First-principles data

Experimentally, unstrained InN (P63mc) has a volume of 15.39 Å³/atom (diffraction). rocksalt InN (ε_[111] = -0.5%, uniaxial) was studied in PET-OMAD-S (machine-learned potential), where its V/N equals 12.5 Å3/atom.

Within PET-OMat-S (machine-learned potential), NaCuCdS2 in P3m1 is found to have a V/N of 20.6 Å3/atom.

Within SevenNet-0 (machine-learned potential), O1 Sc3 Ta1 in No. 221 is found to have a V/N of 17.9 Å3/atom.

Within GFN1-xTB (tight binding), Al3 As3 Ga1 Sb1 in No. 156 (+1.2% biaxial strain parallel to (0001)) is found to have a V/N of 23.6 Å3/atom.

Within HSE06, C2 Mg1 Mn1 O6 in No. 148 (-0.5% biaxial strain parallel to (10-10)) is found to have a V/N of 9.8 Å3/atom.

Hf2 Mg3 Sc6 Ti1 in No. 65 was studied in HSE06, where its V/N equals 23.1 Å3/atom.

Within r2SCAN, Ge2 Si1 Sn1 in No. 31 is found to have a V/N of 25.0 Å3/atom.

Within rSCAN, C1 Co1 Pd1 Y2 in No. 123 is found to have a V/N of 17.6 Å3/atom.

Within GAM, Cu4 Fe1 In1 in No. 216 (remark: not the ground state) is found to have a V/N of 14.5 Å3/atom.

ZrCoNiZn in F-43m (-0.5% uniaxial strain along [111]) was studied in HSE06, where its V/N equals 13.6 Å3/atom.

Within HSE06, S1 Sn4 Sr2 Te5 in No. 12 is found to have a V/N of 32.7 Å3/atom.

Hf2ZrAl3 in Cmmm was studied in PBEsol, where its V/N equals 18.4 Å3/atom.

As measured, KZnF3 (Pm-3m) has a volume of 13.29 Å³/atom (diffraction). perovskite KZnF3 was studied in PET-OMAD-S (machine-learned potential), where its V/N equals 13.3 Å3/atom.

When C1 N6 O1 (Pnma) at ambient pressure is measured, the volume is 13.58 Å³/atom (150 K, diffraction). Within rVV10, C1 N6 O1 in No. 62 (at a pressure of 2 GPa) is found to have a V/N of 11.8 Å3/atom.

Cd1 Cu2 Se4 Si1 in No. 121 was studied in PBEsol, where its V/N equals 21.9 Å3/atom.

Within HSE06, Mn2CoAl in P4mm (remark: doubtful: it relaxed to a cell whose proportions differ from the given one's by over 8%) is found to have a V/N of 15.1 Å3/atom.

N1 Ti2 Zr1 in No. 12 was studied in PBEsol, where its V/N equals 14.7 Å3/atom.

Within r2SCAN-L, Sn2 Te1 in No. 194 is found to have a V/N of 30.9 Å3/atom.

Ba1 Ca1 Pd1 in No. 11 was studied in PBEsol, where its V/N equals 35.5 Å3/atom.

Within HISS, Hg1 Mn1 S2 in No. 156 is found to have a V/N of 24.1 Å3/atom.

Within CHGNet 0.3.0 (machine-learned potential), Sc2GaN3 in P-3m1 (+0.5% biaxial strain in the (0001) plane) is found to have a V/N of 11.0 Å3/atom.

MgZnSe2 in R3m was studied in PBEsol, where its V/N equals 24.2 Å3/atom.

Al1 Au1 S1 Se1 in No. 28 was studied in optB88-vdW, where its V/N equals 24.7 Å3/atom.

As4 Ca2 Cs1 Rb3 Sr2 in No. 42 (at a pressure of 1.5 GPa) was studied in PBEsol, where its V/N equals 34.3 Å3/atom.